Simulation summary

[r2SCAN] LuCoPO (space group P4/nmm): a = 3.772 Å, c-axis length = 7.744 Å, D_calc = 8.467 g/cc, average nearest-neighbour interatomic distance = 2.186 Å, shortest P–neighbor distance in the first coordination shell = 2.190 Å, first-shell P bond distance (max.) = 2.190 Å
[r2SCAN] V5Ni (space group Cmmm): a = 2.998 Å, length of lattice vector b = 12.16 Å, c-axis length = 4.183 Å, D_calc = 6.827 g/cc, average nearest-neighbour interatomic distance = 2.506 Å, shortest Ni–neighbor distance in the first coordination shell = 2.506 Å
[HSE06] orthorhombic ordered K0.5Li0.5CuBr2 (space group I222, no. 23), uniaxial strain ε = +0.5% along [010]: a = 6.818 Å, length of lattice vector b = 8.092 Å, c-axis length = 8.563 Å, D_calc = 3.464 g/cc, average nearest-neighbour interatomic distance = 2.471 Å, shortest Cu–neighbor distance in the first coordination shell = 2.282 Å
[r2SCAN] orthorhombic Li2SiS3 (space group Cmc21, no. 36): a = 11.62 Å, length of lattice vector b = 6.760 Å, c-axis length = 5.976 Å, D_calc = 1.954 g/cc, average nearest-neighbour interatomic distance = 2.207 Å, shortest Li–neighbor distance in the first coordination shell = 2.416 Å; vs experiment: a = 11.664, b = 6.735, c = 5.926 Å (300 K, powder X-ray diffraction, on the paper's own axes), density = 1.97 g/cm³ (equilibrium orthorhombic, calculated from lattice parameters)
[r2SCAN] orthorhombic Al5GaP6 (space group C222, no. 21): a = 5.469 Å, length of lattice vector b = 16.41 Å, c-axis length = 5.469 Å, D_calc = 2.643 g/cc, average nearest-neighbour interatomic distance = 2.367 Å
[r2SCAN] trigonal ordered AlP0.5Sb0.5 (space group P3m1, no. 156): a = 4.101 Å, c-axis length = 6.789 Å, D_calc = 3.470 g/cc, average nearest-neighbour interatomic distance = 2.454 Å, shortest P–neighbor distance in the first coordination shell = 2.380 Å, first-shell P bond distance (max.) = 2.465 Å
[r2SCAN] rhombohedral RhBaAs2 (space group R-3m, no. 166): a = 4.234 Å, c-axis length = 17.59 Å, D_calc = 7.114 g/cc, average nearest-neighbour interatomic distance = 2.739 Å
[r2SCAN] orthorhombic Si2CN4 (space group Aea2, no. 41), ε_biax = -0.5% in the (001) plane: a = 5.441 Å, length of lattice vector b = 13.86 Å, c-axis length = 4.858 Å, D_calc = 2.253 g/cc, average nearest-neighbour interatomic distance = 1.487 Å, shortest Si–neighbor distance in the first coordination shell = 1.684 Å; vs experiment: Si2CN4 (Aea2): a = 5.44, b = 13.58, c = 4.81 Å (powder, diffraction, on the paper's own axes)
[r2SCAN] tetragonal Li3NbO4 (lithium orthoniobate) (space group I4/mmm, no. 139), pressurized to 9 GPa: a = 4.052 Å, c-axis length = 8.075 Å, D_calc = 4.451 g/cc, average nearest-neighbour interatomic distance = 1.977 Å, shortest O–neighbor distance in the first coordination shell = 1.905 Å, first-shell O bond distance (max.) = 2.133 Å
[r2SCAN] trigonal Ti2HfSiC4 (space group P3m1, no. 156), ε_biax = +0.8% in the (0001) plane: a = 3.395 Å, c-axis length = 10.51 Å, D_calc = 5.545 g/cc, average nearest-neighbour interatomic distance = 1.989 Å, shortest Si–neighbor distance in the first coordination shell = 1.847 Å, first-shell Si bond distance (max.) = 2.025 Å
[r2SCAN+D3(BJ)] rhombohedral SnS2 (tin(IV) sulfide) (space group R-3m, no. 166), ε_biax = +1.6% in the (0001) plane: a = 3.718 Å, c-axis length = 52.93 Å, D_calc = 4.312 g/cc, average nearest-neighbour interatomic distance = 2.585 Å, shortest Sn–neighbor distance in the first coordination shell = 2.585 Å, first-shell Sn bond distance (max.) = 2.586 Å; vs experiment: unstrained SnS2 (P-3m1): density = 4.5 g/cm³ (288 to 298 K); unstrained SnS2 (rhombohedral R-3m): a = 3.64, c = 53 Å
[r2SCAN] monoclinic Al2CuSe3I (space group Cm, no. 8), pressurized to 8 GPa: a = 12.55 Å, length of lattice vector b = 3.757 Å, c-axis length = 6.677 Å, D_calc = 5.149 g/cc, average nearest-neighbour interatomic distance = 2.357 Å, shortest Al–neighbor distance in the first coordination shell = 2.330 Å